DFT results

When CBr4 (I-42m) is calculated with PET-OMAD-S+D3(BJ) (machine-learned potential), the V/N is 26.8 Å^3/atom. In the lab, CBr4 (C2/c) shows a volume of 31.88 Å³/atom (diffraction). When AgGaSe2O8 (C2/m) (+2.4% uniaxial strain along [001]) is calculated with hybrid DFT (HSE06), the computed lowest direct bandgap is 3.449 eV, the strain energy per atom is 0.249 meV atom⁻¹ and the uniaxial stress σ (positive in tension) is 0.519 GPa. We ran DFT (r2SCAN) on the lithium lutetium nickel silicide LiLuNiSi (F-43m) and found that its V/N is 14.1 Å^3/atom. When the hafnium zirconium titanium telluride HfZr2TiTe8 (P2/m) (at 2 GPa) is calculated with HSE06+D3(BJ), the V/N is 25.8 Å^3/atom. We ran PET-OMAD-S (machine-learned potential) on MgTiCu4 intermetallic (F-43m) and found that its E_f is -0.09 eV per atom. We ran r2SCAN+rVV10 on Ir6LiAl5 intermetallic (Cmmm) and found that its computed bandgap energy is 0.00 eV. We ran DFT (PBEsol) on a 2D sheet of ScGeBiTe4 (+0.5% biaxial strain in its plane) (remark: doubtful) and found that its conduction band minimum below the vacuum level is 4.84 eV. When the barium strontium niobium oxide BaSrNb4O12 (P2/m) (-2.4% biaxial strain in the (100) plane) is calculated with AM05, the computed bandgap energy is 2.91 eV. Experiment gives unstrained Ba0.5Sr0.5Nb2O6 (alloy, P4bm) a band gap of 3.4 eV (indirect, with tail to 2.6 eV, photoelectrolysis quantum efficiency). We ran MACE-MPA-0 (machine-learned potential) on the hafnium zirconium titanium oxide HfZr2TiO8 (I4/mmm) and found that its V/N is 10.8 Å^3/atom. We ran DFT (LDA) on C3F6 (P-1) and found that its V/N is 11.1 Å^3/atom. We ran DFT (PBEsol) on HgIrLi2 intermetallic (I4/mmm) and found that its E_f is -0.08 eV per atom. When Ge4SeTe3 (Cm) (-1.2% biaxial strain in the (001) plane) is calculated with hybrid DFT (HSE06), the computed bandgap energy is 0.71 eV. When Ti4ZnRh intermetallic (P4/nmm) (-0.75% uniaxial strain along [110]) is calculated with PET-OMAD-S (machine-learned potential), the V/N is 15.3 Å^3/atom. We ran mBEEF on alpha-MoB (-3% uniaxial strain along [001]) and found that its density of electronic states g(E) within roughly 0.2 eV on either side of the Fermi level is 0.307 states/eV per atom, its strain energy per atom is 15.19 meV atom⁻¹ and its uniaxial stress σ (positive in tension) is -16.14 GPa. We ran HISS on UV2 intermetallic (Fd-3m) (+1.5% uniaxial strain along [001]) and found that its V/N is 15.7 Å^3/atom. We ran DFT (PBEsol) on Ga3B5N7P (P3m1) and found that its computed bandgap energy is 0.36 eV.